First-principles data

Tl3GaTe4 in I-42m by r2SCAN+rVV10 -> average volume per atom 31.9 Å3/atom
BaMgBiBr in P-3m1 by r2SCAN+rVV10 -> calculated E_g 1.58 eV
Li2SrCa2O4 in P63/mmc by r²SCAN -> average volume per atom 12.6 Å3/atom
K3AuSe2 in R-3c by HSE -> E_f -1.07 eV/atom
RbBi2IF6 in P-3m1 by GLLB-SC -> calculated E_g,dir − E_g (GLLB-SC) 0.48 eV
LiV2F7 in C2/c by r2SCAN+U -> E_f -3.20 eV/atom
CrVO3 in R3c, start: HSE06 by spin-polarised G0W0@HSE06 -> HSE06+G0W0 offset of the lowest empty d level above the conduction band minimum 0.00 eV
LuOCl in R-3m by GGA-PBE -> E_f -3.05 eV/atom; vs lab value: formation enthalpy -981 kJ/mol, or -3.39 eV/atom (powder, 298 K, oxide melt drop solution calorimetry)
Nb3BeB5 in P-62m by GGA-PBE -> average volume per atom 9.5 Å3/atom
K4ZnBi2 in R-3m by GGA-PBE -> magnetic moment 0.00 μ_B/atom
Ba2NiRhO6 in Fm-3m by r2SCAN+U -> average volume per atom 12.9 Å3/atom
Ba2EuNbO6 in C2/m by r²SCAN -> E_f -3.19 eV/atom